{"compound": "pyrite-type MgTe2", "method": "PET-OMat-S (machine-learned potential)", "mean atomic volume [Å3/atom]": 30.0, "observed": "volume 28.89 Å³/atom (diffraction)"}
{"compound": "CrMn3V4", "space_group": "P4/mmm", "system": "(1 1 0) surface plane, slab thickness = 10.1 Å", "method": "HSE", "remark": "doubtful: it includes the strain energy of another functional's geometry", "E_surf [J m⁻²]": 3.71}
{"compound": "Nb12Ta3Mo", "space_group": "Amm2", "method": "SG4", "mean atomic volume [Å3/atom]": 17.4}
{"compound": "Mg2O3Zn", "space_group": "P4/nmm", "method": "PBEsol+D3(BJ)", "theoretical band gap [eV]": 2.35}
{"compound": "Sc4RuCo", "space_group": "I422", "method": "HSE", "theoretical band gap [eV]": 0.00}
{"compound": "Bi3O2S4Sb", "space_group": "Cm", "method": "WC", "excess enthalpy over a mechanical mixture of C2/m Bi2OS2 and C2/m Sb2OS2 [meV atom⁻¹]": 9.436}
{"compound": "Ca2Rh3RuSi4", "space_group": "P-4m2", "system": "Co at the Rh position (site 2 of 3), site fraction 1/12", "method": "GGA-PBEsol", "electronic density of states near the Fermi level (within about 0.4 eV) [states/eV per atom]": 0.406}
{"compound": "Cu6Pd6Y", "space_group": "C2/m", "system": "In at the Pd position (site 3 of 3), site fraction 1/12", "method": "r²SCAN", "electronic density of states near the Fermi level (within about 0.4 eV) [states/eV per atom]": 0.344}
{"compound": "S2SnZn", "space_group": "Cm", "system": "nanosheet, 3L", "method": "HSE06+D3", "remark": "doubtful", "E_vac − E_VBM [eV]": 6.34}
{"compound": "Bi2F8Zn", "space_group": "C2/m", "method": "PET-MAD-S 1.6 (machine-learned potential)", "mean atomic volume [Å3/atom]": 14.4}
{"compound": "AgS2Tl", "space_group": "C2/m", "method": "GGA-PBEsol", "unit-cell edge length a [Å]": 6.680, "b-axis length [Å]": 3.845, "lattice parameter c [Å]": 6.593, "mass density [g/cm3]": 7.855, "nearest-neighbor distance averaged over all atoms [Å]": 2.661, "Ag–neighbour distance averaged over the 6 closest atoms [Å]": 2.640}
{"compound": "Co3Fe2Sb4", "space_group": "Cm", "method": "GGA-PBEsol", "electronic density of states near the Fermi level (within about 0.4 eV) [states/eV per atom]": 0.758, "spin polarisation near the Fermi level [%]": -19.96, "largest on-site spin moment [Bohr magnetons]": 2.433}
{"compound": "B2La5N4O2", "space_group": "P-1", "system": "Cl at the O position, site fraction 1/4", "method": "SevenNet-0 (machine-learned potential)", "substitutional energy [eV]": 2.54}
{"compound": "Ge2HfSi4Ti3V2", "space_group": "Pmm2", "method": "optB86b-vdW", "electronic density of states near the Fermi level (within about 0.4 eV) [states/eV per atom]": 0.681}
{"compound": "OScZr3", "space_group": "R-3m", "system": "W at the Zr position, site fraction 1/21", "method": "PET-MAD-S 1.6 (machine-learned potential)", "substitutional energy [eV]": 1.65}
{"compound": "SbTe2Ti2", "space_group": "R-3m", "system": "neutral Sb self-interstitial, 35-atom supercell", "method": "r2SCAN+D3(BJ)", "electronic density of states near the Fermi level (within about 0.4 eV) [states/eV per atom]": 0.700}
{"compound": "CaGaSc", "space_group": "P4/nmm", "system": "Ge at the Ga position, site fraction 1/8", "method": "GGA-PBEsol", "remark": "doubtful: the average over energy may be far from the value at the Fermi level itself, and can even change the other way", "electronic density of states near the Fermi level (within about 0.4 eV) [states/eV per atom]": 0.700}
{"compound": "Ni2Pt2W", "space_group": "C2/m", "method": "SevenNet-0 (machine-learned potential)", "remark": "doubtful: it relaxed to a cell whose proportions differ from the given one's by over 8%", "formation energy [eV per atom]": -0.30}
{"compound": "KInSbH", "space_group": "R3m", "system": "(11-20) surface, 9.1 Å film", "method": "HISS", "remark": "doubtful: it includes the strain energy of another functional's geometry", "E_surf [J m⁻²]": 0.42}
{"compound": "scheelite-type LuO4P", "system": "(0 0 1) surface plane, slab thickness = 5.5 Å", "method": "HSE", "E_surf [J m⁻²]": 0.72}
{"compound": "AgAu3Hg4SSe3", "space_group": "P1", "method": "HSE", "theoretical band gap [eV]": 0.95}
{"compound": "YCrO3", "space_group": "Pnma", "method": "GGA-PBEsol", "remark": "not the ground state", "mean atomic volume [Å3/atom]": 10.8}
{"compound": "CrW2", "space_group": "Cmcm", "system": "(0 0 1) surface plane, slab thickness = 8.7 Å", "method": "MS-PBEl", "electronic density of states near the Fermi level (within about 0.2 eV) [states/eV per atom]": 0.932}
{"compound": "O7V3", "space_group": "Pmmn", "system": "N at the O position (site 1 of 3), site fraction 1/28", "method": "revM11", "cell spin magnetic moment [Bohr magnetons]": 3, "largest on-site spin moment [Bohr magnetons]": 1.023}
{"compound": "Ga2BAs2Sb", "space_group": "Imm2", "system": "(100) surface, 9.7 Å film", "method": "GGA-PBEsol", "E_surf [J m⁻²]": 0.75}
{"compound": "Ga2In3Sb5", "space_group": "I-4m2", "method": "MACE-MPA-0 (machine-learned potential)", "formation energy [eV per atom]": -0.13}
{"compound": "Co3Cu", "system": "(11-20)-oriented film, ≈7-Å-thick layer, film plane {110} in the underlying cubic frame, outermost Cu exchanged for Pt", "method": "BEEF-vdW", "electronic density of states near the Fermi level (within about 0.2 eV) [states/eV per atom]": 1.017, "spin polarisation near the Fermi level [%]": -74.56, "largest on-site spin moment [Bohr magnetons]": 1.855}
{"compound": "TaWReS6", "space_group": "Cm", "method": "HSE12s+SOC", "theoretical Eg (direct) [eV]": 1.412, "hole effective mass mh* harmonically averaged over directions [mₑ]": 0.722}
{"compound": "In2LaRh", "space_group": "Cmcm", "method": "GAM", "electronic density of states near the Fermi level (within about 0.4 eV) [states/eV per atom]": 0.522}
{"compound": "Cl6Cs2FeNa", "space_group": "I4/mmm", "system": "Se at the Cl position, site fraction 1/18", "method": "GGA-PBEsol", "cell spin magnetic moment [Bohr magnetons]": 14, "largest on-site spin moment [Bohr magnetons]": 3.894}
{"compound": "Ba2Cu2Mg", "space_group": "P4/mbm", "system": "neutral vacancy on the Cu sublattice, supercell size: 40 atoms, reference: pure elements", "method": "r2SCAN+SOC", "remark": "doubtful: it includes the strain energy of another functional's geometry", "E_form [eV]": -0.34}
{"compound": "Au3Pd4", "space_group": "Immm", "system": "(0 1 0) surface plane, slab thickness = 9.9 Å", "method": "r²SCAN", "E_surf [J m⁻²]": 1.54}